[PBE+D4] AlPO4 (P63mc): conduction-band effective mass = 0.63 mₑ
[PET-OMAD-S (machine-learned potential)] α-GeTe: cell volume per atom = 26.1 Å3/atom; vs observed: GeTe (Fm-3m): volume 27.16 Å³/atom (diffraction)
[RPBE] fluorite-type CoSi2 (Fm-3m), +2% biaxial strain in the (001) plane, other dimensions held: lowest zone-center optical phonon frequency (negative if imaginary) = 289.4 cm^-1
[DFT-LDA] ordered MgSe0.5Te0.5 (#160): calculated minimum direct band gap = 1.479 eV
[AM05] ThPdSn (#216): conduction-band effective mass = 0.23 mₑ
[DFT-LDA] ordered Mg0.5Zn0.5O (#166), uniaxial ε_[0001] = +2.4%, ε_⊥ = 0: calculated bandgap = 2.17 eV; vs observed: Mg0.5Zn0.5O (alloy): band gap 4.5 eV (film)
[GGA-PBEsol] Hf2VTiO8 (#115): mass per unit volume = 8.003 g cm⁻³, ⟨d_NN⟩ = 1.976 Å, lattice parameter a = 3.454 Å, c-axis lattice parameter = 10.15 Å, mean distance d_avg of the 4 nearest atoms from the V site = 1.946 Å
[r²SCAN] ScAlO3 (I4/mcm) (remark: doubtful: it includes the strain energy of another functional's geometry): formation energy = -3.44 eV atom⁻¹
[PET-MAD-S 1.6 (machine-learned potential)] Tl2InBr3 (#65): formation energy = -0.99 eV atom⁻¹
[DFT-LDA] ordered MgSe0.25Te0.75 (#156), (0001) plane strained biaxially by -1%: lattice parameter a = 4.388 Å, c-axis lattice parameter = 14.53 Å, mass per unit volume = 3.831 g cm⁻³, ⟨d_NN⟩ = 2.668 Å, min. Se–1NN distance = 2.542 Å, longest Se bond length in the first coordination shell = 2.619 Å
[SevenNet-l3i5 (machine-learned potential)] CoZnOTe (#160): elastic stiffness coefficient c11 = 127.2 GPa, elastic stiffness coefficient c12 = 79.99 GPa, elastic stiffness coefficient c13 = 83.48 GPa, elastic stiffness coefficient c33 = 167.1 GPa, elastic stiffness coefficient c44 = 4.21 GPa
[HSE06@PBE] Cd3SSe2 (#146), (0001) plane strained biaxially by +3%: calculated bandgap = 1.42 eV
[MACE-MPA-0 (machine-learned potential)] MnFePtAl (F-43m): longitudinal sound velocity v_l (polycrystalline) = 5.114 km s⁻¹, polycrystalline shear wave velocity = 2.504 km s⁻¹, θ_D from elastic constants = 351.3 K
[MEAM (force field)] hcp Fe, (0001) plane strained biaxially by +1%: cell volume per atom = 11.9 Å3/atom; vs observed: unstrained Fe (Im-3m): volume 11.73 Å³/atom (diffraction)
[GGA-PBEsol] Ge2NPO (#9): lattice parameter a = 9.493 Å, b-axis length = 6.199 Å, c-axis lattice parameter = 5.606 Å, mass per unit volume = 4.182 g cm⁻³, ⟨d_NN⟩ = 1.901 Å, cell angle beta (conventional cell) = 96.83 degrees
[GGA-PBEsol] TaNb2P3 (Imm2), +0.75% shear strain between [010] and [100]: ⟨d_NN⟩ = 2.513 Å, min. P–1NN distance = 2.512 Å, longest P bond length in the first coordination shell = 2.533 Å
[PBEsol+U] cubic perovskite BaTiO3, under uniaxial strain of +2% in the [001] direction: calculated minimum direct band gap = 2.335 eV; vs observed: unstrained BaTiO3 (Pm-3m): band gap 3.41 eV (thermal gap from high-temperature equilibrium conductivity (above 600 C), conductivity minimum vs PO2)
[r²SCAN] TiTa2NbN4 (#10), under an applied pressure of 6 GPa: calculated bandgap = 0.00 eV
[SevenNet-0 (machine-learned potential)] CuSbOS (#160), under an applied pressure of 2 GPa (remark: without LO-TO splitting): maximum zone-center phonon frequency (no LO-TO splitting) = 286 cm^-1
[vdW-DF-cx] PtMoSi (P-62m), at 3 GPa: calculated bandgap = 0.00 eV
[SevenNet-0 (machine-learned potential)] ordered InTe0.5S0.5 (#166): compression modulus = 50 GPa
[GGA-PBEsol] NbSi3C2Ge2 (Amm2): mass per unit volume = 4.608 g cm⁻³, ⟨d_NN⟩ = 2.036 Å, lattice parameter a = 3.675 Å, b-axis length = 6.126 Å, c-axis lattice parameter = 11.09 Å, mean distance d_avg of the 2 nearest atoms from the Nb site = 2.061 Å
[HSE06@PBE] GaAlO3 (#31), (001) plane strained biaxially by +0.5%: calculated bandgap = 4.32 eV; vs observed: GaAlO3 (alloy, R-3c): band gap 6.45 eV (film, XPS energy-loss onset)
[DFT-LDA] TiS2 (#164): D(E) averaged from about 0.2 eV below to about 0.2 eV above E_F = 0.222 states/eV per atom, avg. Fermi velocity v_F = 3.934 10⁵ m/s
[DFT-LDA] Ag2BiPO6 (#146), under uniaxial strain of -1.2% in the [0001] direction (remark: doubtful): D(E) averaged from about 0.2 eV below to about 0.2 eV above E_F = 0.219 states/eV per atom
[PBE+D3(BJ)] wurtzite ZnTe (P63mc): calculated bandgap = 1.32 eV; vs observed: ZnTe (P63mc): band gap 2.3 eV (nanostructure, micro-photoluminescence of single nanowires at room temperature)
[HSE06@PBE] Au2TeO3 (#28): calculated minimum direct band gap = 1.585 eV
[r²SCAN] ordered Sc0.75In0.25N (#12): conduction-band effective mass = 0.47 mₑ
[PET-OMat-S (machine-learned potential)] B20 NiSi (P213), +1% biaxial strain in the (001) plane: total energy per atom referenced to zero strain = 1.015 meV/atom, average in-plane stress (tensile positive) = 1.505 GPa
[LAK] Zr3GeO8 (P-43m): cell volume per atom = 11.1 Å3/atom; vs observed: Zr3GeO8 (I-42m): volume 10.91 Å³/atom (diffraction)
[GGA-PBE] Na2TaNbO6 (C2/c): mean distance d_avg of the 4 nearest atoms from the Na site = 2.355 Å
[PW91] Si4GeC3 (#215), under uniaxial strain of -2% in the [111] direction (remark: doubtful): D(E) averaged from about 0.2 eV below to about 0.2 eV above E_F = 0.100 states/eV per atom